{"formula": "AgSnF₆ (silver tin fluoride)", "sg": "P1̄, No. 2", "xc": "r²SCAN", "volume per atom [Å³ per atom]": 14.5, "measured": "volume = 14.73 Å³/atom (diffraction)"}
{"formula": "Rb₃Nd₂TbS₆ (rubidium neodymium terbium sulfide)", "sg": "C2/m, No. 12", "xc": "r²SCAN+rVV10", "volume per atom [Å³ per atom]": 28.4}
{"formula": "Ni₂MnSe₄ (nickel manganese selenide)", "sg": "C2/m, No. 12", "xc": "r²SCAN", "volume per atom [Å³ per atom]": 18.3}
{"formula": "AlVCl₆ (aluminum vanadium chloride)", "sg": "C2/c, No. 15", "xc": "r²SCAN+U+rVV10", "volume per atom [Å³ per atom]": 22.6}
{"formula": "InPS₄", "sg": "P1̄, No. 2", "xc": "r²SCAN+rVV10", "volume per atom [Å³ per atom]": 23.2, "measured": "InPS4 (I-4): volume = 23.87 Å³/atom (diffraction)"}
{"formula": "Zr-Rh-Pd compound Zr₆RhPd", "sg": "R3̄, No. 148", "xc": "r²SCAN", "volume per atom [Å³ per atom]": 20.3}
{"formula": "Ba-Mg-In compound BaMg₂In₂", "sg": "I4/mmm, No. 139", "xc": "r²SCAN", "volume per atom [Å³ per atom]": 29.9}
{"formula": "C₁₁H₁₅N₃O₂", "sg": "C2/c, No. 15", "xc": "r²SCAN+rVV10", "volume per atom [Å³ per atom]": 8.4}
{"formula": "Sr₂InN (strontium indium nitride)", "sg": "P2₁/m, No. 11", "xc": "r²SCAN+rVV10", "volume per atom [Å³ per atom]": 27.2}
{"formula": "Y-Cu-Zn compound YCu₅Zn₇", "sg": "Imm2, No. 44", "xc": "r²SCAN", "volume per atom [Å³ per atom]": 14.1}
{"formula": "CaIn₄Se₇ (calcium indium selenide)", "sg": "Pmn2₁, No. 31", "xc": "r²SCAN+rVV10", "volume per atom [Å³ per atom]": 30.9}
{"formula": "NaInP₂O₇", "sg": "C2, No. 5", "xc": "r²SCAN", "volume per atom [Å³ per atom]": 12.0, "measured": "NaInP2O7 (P21/c): volume = 12.70 Å³/atom (293 K, diffraction)"}
{"formula": "MnFe₃(PO₄)₄", "sg": "Pc, No. 7", "xc": "r²SCAN+U", "volume per atom [Å³ per atom]": 11.5}
{"formula": "LiFe6Ge6", "sg": "P6/mmm", "xc": "r²SCAN", "volume per atom [Å³ per atom]": 13.6, "measured": "volume = 13.64 Å³/atom (diffraction)"}
{"formula": "Sc₆CoSe₂ (scandium cobalt selenide)", "sg": "P6̄2m, No. 189", "xc": "r²SCAN", "volume per atom [Å³ per atom]": 19.6}
{"formula": "Ti-Ta-Ni compound TiTaNi", "sg": "Fddd, No. 70", "xc": "r²SCAN", "volume per atom [Å³ per atom]": 15.1}